DFT results

In6NP4As (P3m1, No. 156), P = 2 GPa / DFT (PBEsol) / minimum optical phonon frequency ω_min at the Γ point (imaginary modes negative): 29.14 1/cm
Cs2TeBr4I2 (I4/mmm, No. 139) / hybrid DFT (HSE06) / computed VBM–CBM gap: 2.29 eV; vs observed: Cs2TeBr4I2 (alloy, Fm-3m): optical gap = 1.73 eV (300 K, UV-visible absorption onset)
AgCu (Pm-3m, No. 221) / rSCAN / DOS near E_F (about ±0.2 eV): 0.280 states/eV per atom / average v_F: 13.04 10⁵ m/s
SnVAsO6 (P312, No. 149) / DFT (r2SCAN) (remark: not the ground state) / DOS near E_F (about ±0.2 eV): 0.203 states/eV per atom / near-E_F spin polarization: 94.72 % / maximum site-projected spin moment: 1.541 μ_B
WOF3 (Cmcm), +1.6% biaxial strain in the (100) plane / r2SCAN+rVV10 (remark: doubtful: two programs disagree under rVV10) / a-axis lattice constant: 8.088 angstrom
Ag2Al2Se3Te (C2), -3% biaxial strain in the (001) plane, other dimensions held / MN15 / computed smallest valence-to-conduction band gap at the same k-point: 3.730 eV
CsCa4As3 (P4/mmm) / SCAN+rVV10 / average volume per atom: 35.4 Å³ per atom
Rb2Cu2SSe (Amm2, No. 38) / TASK / computed smallest valence-to-conduction band gap at the same k-point: 2.387 eV
Ta2WMoP4 (P3m1, No. 156) / PBEsol+DMFT / largest paramagnetic-state d-shell local moment at long times: 0.101 μ_B / largest instantaneous d-electron local moment: 1.730 μ_B / effective mass enhancement: 1.027
HfSn2Se6 (R-3) / BEEF-vdW / average volume per atom: 29.5 Å³ per atom
Ba2Zn2SiGe (P-6m2, No. 187) / DFT (PBEsol) / K_0: 47 GPa
Hf2N2Se (P-3m1, No. 164) / hybrid DFT (HSE06) / computed VBM–CBM gap: 1.42 eV
Mg4Zn4Se3S5 (P1, No. 1) / PET-OMat-S+D3(BJ) (machine-learned potential) / average volume per atom: 22.1 Å³ per atom
RbLiBr2 (Immm, No. 71), P = 6 GPa / r2SCAN+D3(BJ)-ATM / ε(0): 4.7
YAuSO (Cm, No. 8) / DFT (PBEsol) / highest Γ-point phonon frequency of the simulation cell: 538.4 1/cm
HfZrMoAu (P4mm, No. 99) / hybrid DFT (HSE06) / average volume per atom: 19.0 Å³ per atom
RuNiSi2 (P4mm) / DFT (r2SCAN) / computed VBM–CBM gap: 0.00 eV
Ta2Mo2S7Se (P3m1) / rVV10 / DOS near E_F (about ±0.4 eV): 0.356 states/eV per atom / VRH shear modulus G: 28.60 GPa / isotropic Young's modulus in the Voigt–Reuss–Hill (VRH) scheme: 73.11 GPa / stiffness matrix element C11: 186.7 GPa / stiffness matrix element C12: 58.99 GPa / stiffness matrix element C13: 11.35 GPa
La3Y3Zn3AlTl2 (Imm2, No. 44) / DFT (r2SCAN) / DOS near E_F (about ±0.4 eV): 0.695 states/eV per atom
Al3GaP3As (Pmm2, No. 25) / DFT (r2SCAN) / minimum optical phonon frequency ω_min at the Γ point (imaginary modes negative): 95.31 1/cm / ε_∞ (isotropic average): 8.059 / zero-frequency electronic refractive index (directional average): 2.839
Ga2GeS (R-3m, No. 166) / DFT (PBEsol) / computed VBM–CBM gap: 0.00 eV
YTeI (Pmmn, No. 59) / PET-OMAD-S+D3(BJ) (machine-learned potential) / K_0: 28 GPa
Ba4SeTe3 (Pmmm) / DFT (PBEsol) / polycrystalline shear wave velocity: 1.900 km/s / Debye temperature from elastic wave velocities: 183.7 K
CdSn2I3Br3 (Cm, No. 8) / DFT (LDA) (remark: doubtful: it includes the strain energy of another functional's geometry) / formation enthalpy: -0.91 eV atom⁻¹